Calculated properties

GGA-PBE gives B2 LaMg in Pm$\bar{3}$m, No. 221 a cell volume per atom of 31 Å3/atom. When it is measured, the volume is 31.17 Å³/atom (diffraction).

GGA-PBEsol gives pyrite-type gold diantimonide (under 2 GPa) an isotropic Poisson ratio (VRH) of 0.359, a speed of sound (longitudinal, polycrystalline) of 3.702 km/s, an aggregate shear-wave velocity V$_{S}$ of 1.736 km/s and a Θ$_{D}$ (elastic) of 201.2 K. In experiments on AuSb2 (Pa-3) at ambient pressure, the Debye temperature is 152 K (from 197Au recoil-free fraction, Mössbauer recoil-free fraction).

MACE-MPA-0 (machine-learned potential) predicts that rhombohedral AlCNTi in R3m, No. 160 has a bulk modulus K of 222 GPa.

GGA-PBEsol predicts that tetragonal AgZr$_{2}$ in I4/mmm, No. 139 (under biaxial strain of +1.5% in the (001) plane) has an a of 3.266 Å, a length of lattice vector c of 11.66 Å, a mass density of 7.752 g/cm^3, a mean nearest-neighbour (NN) spacing of 2.984 Å, a minimum distance from Ag to its nearest neighbors of 2.984 Å and a distance from silver to the furthest atom in its first coordination sphere of 3.266 Å. In experiments on unstrained AgZr2 (C11b, I4/mmm), a = 3.253 Å.

DFT-LDA gives B2 CoAl in Pm-3m (+1.5% biaxial strain in the (111) plane) a density of electronic states g(E) within roughly 0.2 eV on either side of the Fermi level of 0.455 states/eV per atom, a Fermi velocity averaged over the Fermi surface of 3.139 10⁵ m/s, an E$_{strain}$ of 6.968 meV/atom and a ⟨σ$_{∥}$⟩ (tension positive) of 6.755 GPa.

GGA-PBEsol gives α-titanium in P6$_{3}$/mmc, No. 194 (under 9 GPa) a density of electronic states g(E) within roughly 0.2 eV on either side of the Fermi level of 0.999 states/eV per atom, a Fermi velocity averaged over the Fermi surface of 2.678 10⁵ m/s, a Drude plasma energy ħω_p averaged over directions of 4.167 eV, an ω$_{p}$ (basal plane) of 4.111 eV, an intraband plasma frequency ω$_{p}$ (E ∥ c) of 4.277 eV and a direction-averaged ρλ of 10.81 10⁻¹⁶ Ω m². When Ti (P63/mmc) at ambient pressure is measured, the plasma energy is 2.52 eV (Drude fit by eye to infrared optical constants).

GGA-PBE predicts that Ca4TeS3 in Pm-3m has a speed of sound (longitudinal, polycrystalline) of 5.519 km/s, an aggregate shear-wave velocity V$_{S}$ of 3.292 km/s and a Θ$_{D}$ (elastic) of 367.1 K.

GGA-PBEsol gives tetragonal ordered Sn$_{0.5}$Si$_{0.5}$O$_{2}$ in I4$_{1}$/a, No. 88 (remark: without LO-TO splitting) a highest Γ-point phonon frequency of 885 cm⁻¹.